* CSi7 in R3m: GFN1-xTB (tight binding) volume 19.3 Å³ per atom
* HgZnBr4, two-dimensional structure: HSEsol electron affinity 4.51 eV
* KLaHfO4 in P4/nmm, in the KLaTiO4 lattice: PBEsol electron effective mass 0.96 electron masses
* CdIn in R-3m: PBE formation energy 0.02 eV per atom
* scheelite-type calcium tungstate, -3% isotropic strain within the (001) plane: PBE strain normal to the (001) plane 2.542 %
* PtNiCo2 in C2/m: PET-OMat-S (machine-learned potential) formation energy -0.03 eV per atom
* AlB7N8 in Fmm2: GFN1-xTB (tight binding) (remark: doubtful: it relaxed to a cell whose proportions differ from the given one's by over 8%) volume 10.4 Å³ per atom
* MnP-type iron monophosphide in Pnma, +2% isotropic strain within the (001) plane: r²SCAN (remark: not the ground state) density of states within about 0.2 eV of the Fermi level 0.311 states/eV per atom, spin polarisation near the Fermi level -32.22 %, largest spin moment on one atom 0.574 μB; vs experiment: unstrained FeP (MnP type, Pnma): ordered moment 0.41 μB (for Fe, double helix)
* HfMoN2 in P-3m1: PBE bulk modulus 285 GPa
* FePI in Pmn2_1: r²SCAN volume 18.2 Å³ per atom
* InGaAlAs3 in P3m1: MACE-MPA-0 (machine-learned potential) volume 25.4 Å³ per atom
* NaLiCu2O2 in Immm: PBEsol+D3(BJ) calculated smallest direct gap 1.570 eV
* silicon diselenide in I-42d, in the SiS2 lattice: PBE (remark: without LO-TO splitting) highest zone-center phonon 459 cm⁻¹; vs experiment: unstrained SiSe2 (bulk chain structure of edge-sharing tetrahedra, Ibam): highest zone-centre phonon 515 cm⁻¹ (Raman)
* Co2NF in R3m: rev-vdW-DF2 lattice constant a 2.996 Å, lattice constant c 17.00 Å, density 5.690 g/cm³, mean distance to the nearest neighbour 1.864 Å
* Sr2ZrSnO6 in Amm2: MACE-MPA-0 (machine-learned potential) bulk modulus 134 GPa
* Hf2Ni2Sn in P4/mbm: PBE density of states within about 0.2 eV of the Fermi level 0.430 states/eV per atom
* CrFeBr6, two-dimensional structure: r²SCAN electron affinity 5.89 eV
* CsKMgTe2 in P-4m2: GW (G0W0@LDA) calculated band gap 2.36 eV
* β-quartz silica, -1.5% isotropic strain within the (10-10) plane: PBE energy relative to the unstrained cell 3.973 meV/atom, mean in-plane stress, positive in tension -3.042 GPa
* YInN2 in P4/mmm: LDA lowest optical phonon at the zone centre (negative if imaginary) 113.3 cm⁻¹
* Ti2Ni in Fd-3m, at 4.5 GPa: WC (remark: doubtful: the average over energy may be far from the value at the Fermi level itself, and can even change the other way) density of states within about 0.4 eV of the Fermi level 1.440 states/eV per atom
* AlPO4 in P63mc: PBE+D3(BJ) electron effective mass 0.60 electron masses
* Ag3In in P-3m1, +1.2% isotropic strain within the (0001) plane: LDA volume 17.8 Å³ per atom; vs experiment: unstrained Ag3In (Pm-3m): volume 17.79 Å³/atom (diffraction)
* Si2GeO6 in C222, -3% isotropic strain within the (100) plane: PBE volume 14.4 Å³ per atom
* BaPbSn2O6 in P4/mmm, -2% strain applied along the [110] axis: HSE06@PBE calculated band gap 2.45 eV
* Nb2Se5 in C2/m, on the lattice of Nb2S5: PBEsol calculated band gap 0.00 eV
* MgZnO2 in Pmmn: GW (G0W0@PBEsol) calculated smallest direct gap 4.898 eV; vs experiment: MgZnO2 (alloy, P63mc): band gap 4.5 eV (film)
* YSc2InN4 in I-4m2, +1.5% isotropic strain within the (001) plane: GW (G0W0@PBE) calculated smallest direct gap 1.559 eV
* cobalt monosilicide in Fm-3m: SevenNet-l3i5 (machine-learned potential) volume 13.1 Å³ per atom
* CoBC in P-6m2: WC magnetic moment 0.54 μB per atom
* Mg3CdZn2O6 in Cm, +1.2% isotropic strain within the (001) plane: PBEsol lattice constant a 17.48 Å, lattice constant b 3.348 Å, lattice constant c 5.172 Å, density 4.521 g/cm³, mean distance to the nearest neighbour 1.991 Å, shortest distance from Mg to its first shell of neighbours 1.943 Å
* lithium indium oxide in R-3m: PBE (remark: without LO-TO splitting) highest zone-center phonon 472 cm⁻¹